Calculations on rhombohedral vanadium hafnium tantalum carbide (VHf2TaC4) [R-3m] with HSE12 yield a mean density of states in a window of roughly ±0.4 eV centred on EF of 0.235 states/eV per atom.
With HSE06, we obtain for the Ag_{Pd} defect (site 1 of 3) in tetragonal Pd4La2Ge3Si [P-4m2] (substituted fraction x = 1/16) a mean density of states in a window of roughly ±0.4 eV centred on EF of 0.390 states/eV per atom.
Calculations on the (11-20) rhombohedral Al3InP3Sb surface [R3m] (film thickness 10.1 Å) with r2SCAN+D3(BJ) yield an ionisation energy of 5.19 eV.
Calculations on the (110) facet of tetragonal cobalt silicide (Co5Si) [P4/mmm] (film thickness 7.3 Å) with PET-OMat-S (machine-learned potential) yield a γ_surf of 2.15 J/m2.
Calculations on a neutral Be-on-As antisite in BeGePAs [I212121] (64-atom cell) with DD-r2SCANH (remark: doubtful) yield a calculated largest gap near EF of 0.561 eV and a calculated occupied-unoccupied gap of 0.561 eV.
With HSE06, we obtain for the (101) surface of Fe3B2 [P4/mbm] (5.0 Å film) a mean density of states in a window of roughly ±0.2 eV centred on EF of 0.259 states/eV per atom, a spin polarization near the Fermi level of 15.39 % and a largest on-site spin moment of 3.091 μB.
With r²SCAN, we obtain for F substituting for O (6-fold site) in Ca6TaO8 [I4/mmm] (1 in 16) a unit-cell edge length a of 6.704 Å, a cell length c of 9.481 Å, a mean dopant-site bond length (CN = 6) of 2.440 Å and a change in cell volume per atom of -0.044 %.
When WO2 (P21/c) is measured, the work function is 4.95 eV. With PBEsol, we obtain for the (110) facet of cubic tungsten oxide (WO2) [Fm-3m] (film thickness 8.6 Å) an E_vac − EF of 4.05 eV.
Calculations on the neutral V_{In} defect in tetragonal intermetallic Ag9ZnIn2 [P4/mmm] (supercell of 24 atoms) with BLYP yield a mean density of states in a window of roughly ±0.4 eV centred on EF of 0.284 states/eV per atom.
Calculations on the (100) orthorhombic intermetallic YCoSn surface [Pnma] (film thickness 3.6 Å) with r2SCAN+rVV10 yield a γ_surf of 1.41 J/m2.
With PBEsol, we obtain for the Pt_{Pd} defect (site 3 of 7) in orthorhombic intermetallic Fe3Pd13 [Amm2] (substituted fraction x = 1/26) a mean density of states in a window of roughly ±0.4 eV centred on EF of 0.987 states/eV per atom, a spin polarization near the Fermi level of -30.00 %, a total spin moment per cell of 28.1 μB and a largest on-site spin moment of 3.313 μB.
Calculations on tetragonal intermetallic BaZnAl3 [I-4m2] with PBEsol yield a volume of 22.4 Å^3/atom.
Calculations on the Bi_{Se} defect (next to 1 Mo and 2 W) in orthorhombic tungsten titanium molybdenum selenide (W2TiMoSe8) [Pmm2] (substituted fraction x = 1/16) with r2SCAN+rVV10 yield a mean density of states in a window of roughly ±0.4 eV centred on EF of 0.426 states/eV per atom.
With PET-OMat-S (machine-learned potential), we obtain for Au substituting for Pt in Pt2Ag [I4/mmm] (1 in 18) a substitution energy of 0.00 eV.
With PBEsol, we obtain for the (10-10) hexagonal intermetallic RhAl2 surface [P-62m] (film thickness 18.4 Å) an E_vac − EF of 4.65 eV.
As measured, V5S8 (C2/m) has an ordered moment of 1.5 μB (for V, neutron diffraction). Calculations on monoclinic vanadium sulfide (V5S8) [C2/m] with LDA yield a mean density of states in a window of roughly ±0.4 eV centred on EF of 0.678 states/eV per atom, a spin polarization near the Fermi level of 18.60 % and a largest on-site spin moment of 1.346 μB.
Calculations on the (100) monoclinic intermetallic Pd7Au5 surface [C2/m] (film thickness 19.2 Å) with r²SCAN yield a mean density of states in a window of roughly ±0.2 eV centred on EF of 1.181 states/eV per atom.
With PBEsol, we obtain for the neutral Ga_{Ti} defect (14-fold site) in tetragonal titanium gallium nitride (Ti6Ga2N) [P4/mmm] (36-atom supercell, referenced to the pure elements) an E_form of 2.43 eV.
Calculations on tetragonal intermetallic Hf5Ru4Co [P4/mmm] with PBEsol (remark: without LO-TO splitting) yield an ω_max(Γ) of 216 1/cm.
With HSE06, we obtain for orthorhombic Hg2Cd2SeTe3 [Amm2] a calculated largest gap near EF of 0.458 eV and a calculated occupied-unoccupied gap of 0.458 eV.
With r²SCAN, we obtain for the neutral V_{Pd} defect (site 2 of 3) in orthorhombic intermetallic Fe4PtPd3 [Cmmm] (32-atom supercell, referenced to the pure elements) (remark: doubtful: it includes the strain energy of another functional's geometry) an E_form of 1.83 eV.
With HSE06, we obtain for N substituting for S (site 2 of 2) in CsScS2 [R3m] (1 in 14) a calculated largest gap near EF of 2.826 eV.
Calculations on the (11-20) surface of AuAg3In [R3m] (5.9 Å film) with r²SCAN yield an E_vac − EF of 4.26 eV.
Calculations on Ti6AlSnC2 [Fm-3m] with HSE06 yield a calculated electronic band gap of 0.00 eV.
With r²SCAN, we obtain for ilmenite-type SnZnO3 a formation enthalpy of -1.72 eV/atom.
Calculations on tetragonal intermetallic Mg10NiRh7Bi2 [I4/mmm] (well-separated dopants) with r2SCAN+SOC yield a mean density of states in a window of roughly ±0.4 eV centred on EF of 0.462 states/eV per atom.
With r²SCAN, we obtain for monoclinic LuY3S4Te2 [C2] a conduction-band effective mass of 0.41 m₀.
With PBEsol, we obtain for Zr2Fe8SiGe3 [Amm2] a formation enthalpy of -0.43 eV/atom.
Calculations on cubic titanium tin carbide (Ti3SnC) [Pm-3m] with vdW-DF-cx yield a mean density of states in a window of roughly ±0.4 eV centred on EF of 1.137 states/eV per atom, a Hill shear modulus of 41.39 GPa, an E_Hill of 114.1 GPa, an elastic tensor component C11 of 210.9 GPa, an elastic tensor component C12 of 130.3 GPa and an elastic tensor component C44 of 42.13 GPa.
Calculations on the neutral Hg_{Ir} defect in trigonal iridium mercury oxide (Ir2HgO6) [P-31m] (supercell of 27 atoms) with r²SCAN (remark: doubtful) yield a mean outward displacement of first-shell atoms from the defect site of 0.268 Å and a max. displacement of host atoms of 0.274 Å.
Calculations on Pb substituting for Ga in LaZrNi4Ga2 [P-6m2] (1 in 8) with r²SCAN yield a mean density of states in a window of roughly ±0.4 eV centred on EF of 0.674 states/eV per atom.
Calculations on Bi substituting for Te in a sheet of Te2As2Se (1 in 24) with r2SCAN+D3(BJ) yield a calculated occupied-unoccupied gap of 0.000 eV.